DFT results

Formula	Space group	Case	Theory	Remark	Result	experimental value
Zr3AlC2 MAX phase	P63/mmc	Ta substituting for Zr (3-fold site), 1 in 24	PET-OMAD-S (machine-learned potential)	-	ΔE_sub 0.04 eV	-
trigonal GdLa2O3	No. 164	(10-10) face, 9.2 Å film	HSEsol	-	average DOS within approximately ±0.2 eV of the Fermi level 0.258 states/eV per atom; spin polarization around the Fermi energy 8.75 %	-
orthorhombic ordered In0.25Ga0.75P0.75Sb0.25	No. 25	Sb_In⁰ defect, 32-atom cell	r2SCAN	-	mean outward NN displacement Δr around the defect 0.084 angstrom; greatest distance moved by any host atom 0.288 angstrom	-
monoclinic Ca3Pt4Si2	No. 12	Va_Pt⁰ defect (9-fold site), 27-atom cell	HSE06	-	average DOS within approximately ±0.4 eV of the Fermi level 0.381 states/eV per atom	-
tetragonal LaMnRuP2	No. 119	(100) face, 10.0 Å film	LDA	-	calculated E_g 0.00 eV	-
orthorhombic Fe10Ga5Sn	No. 71	-	SevenNet-l3i5 (machine-learned potential)	-	volume 13.0 Å^3/atom	-
trigonal Ba2Ag	No. 157	Zn_Ag defect (site 1 of 2), 1 in 9	r2SCAN+SOC	-	average DOS within approximately ±0.4 eV of the Fermi level 1.150 states/eV per atom	-
tetragonal La5Cu4P4O4Cl2	No. 139	P_Cl⁰ defect, 38-atom cell	HSE06	doubtful: a missing or small moment may come from starting with too little spin, or none	average DOS within approximately ±0.4 eV of the Fermi level 0.298 states/eV per atom	-
tetragonal ScPdAuAg	No. 119	Va_Ag⁰ defect, 32-atom cell, from the pure elements	r2SCAN	-	ΔE_f 0.90 eV	-
trigonal ordered Ba0.5Sr0.5CuSi	No. 164	(11-20) face, 8.2 Å film	r2SCAN+SOC	-	average DOS within approximately ±0.2 eV of the Fermi level 0.808 states/eV per atom	-
tetragonal In10Sn4Bi	No. 87	Ag_In defect (8-fold site), 1 in 20	r2SCAN+SOC	-	average DOS within approximately ±0.4 eV of the Fermi level 0.359 states/eV per atom	-
nickel (Ni)	-	-	PBEsol	-	K_0 228 GPa	bulk modulus = 187.6 GPa (0 K)
SrRh6GeAs3	P-6m2	neutral As-on-Rh antisite (12-fold site), 33-atom cell	LDA	-	average DOS within approximately ±0.4 eV of the Fermi level 0.479 states/eV per atom	-
hexagonal MgV4AlC2	No. 187	-	r2SCAN+D3(BJ)	-	E_f -0.46 eV/atom	-
triclinic ordered SnSi2.5Ge0.5C3	No. 1	Ge_i⁰ defect, 28-atom cell	LDA	-	average DOS within approximately ±0.4 eV of the Fermi level 0.131 states/eV per atom	-
trigonal Zr2Ta2AlC3	No. 156	Ta_Zr⁰ defect (site 2 of 4), 48-atom cell, from the pure elements	HSE06	doubtful: it includes the strain energy of another functional's geometry	ΔE_f 0.17 eV	-
tetragonal yttrium tetraboride (YB4)	No. 127	P_B defect (site 1 of 3), 1 in 32	mBEEF	-	average DOS within approximately ±0.4 eV of the Fermi level 0.123 states/eV per atom	-
Na16Ba6N	Im-3m	neutral Ba vacancy, 46-atom cell	HSE06	-	average DOS within approximately ±0.4 eV of the Fermi level 0.627 states/eV per atom	-
tolovkite (IrSbS)	-	F_S defect, 1 in 8	r2SCAN	-	a-axis lattice constant 6.076 angstrom; ⟨d_NN⟩ (dopant site, 4-fold coordination) 2.533 angstrom; volume change per atom 0.147 %	-
orthorhombic YbCeSe3	No. 63	(110) face, 7.6 Å film	PBEsol	-	E_surf 0.80 J/m2	-
trigonal MnRh3Ga2	No. 164	(11-20) face, 8.5 Å film	HSEsol	doubtful: it includes the strain energy of another functional's geometry	E_surf 2.11 J/m2	-
geikielite (magnesium titanate)	No. 148	Rh_Ti defect, 1 in 8	HSE06	-	calculated largest E_g near the Fermi energy 2.101 eV; calculated energy gap between occupied and unoccupied states 1.829 eV; cell spin magnetic moment 1 μB; largest local magnetic moment (spin contribution) 0.728 μB	undoped MgTiO3 (R-3): band gap = 3.7 eV (298 K)
Tl2ZrCl4Br2	C2/m	-	PBEsol	-	effective mass of electrons 1.74 m0	-
TiVO4	Pnc2	neutral O vacancy (next to 1 Ti and 2 V), 24-atom cell	r2SCAN	-	mean outward NN displacement Δr around the defect 0.199 angstrom; greatest distance moved by any host atom 0.298 angstrom	-